Simulation summary

Calculations on Ni12LaB6 (space group No. 36) with revPBE yield an average volume per atom of 11 Å^3/atom. In experiments on it, the volume is 10.37 Å³/atom (diffraction).

Calculations on VLaI5O16 (space group No. 14) with BEEF-vdW yield an average volume per atom of 17 Å^3/atom. Experimentally, it has a volume of 15.52 Å³/atom (293 K, diffraction).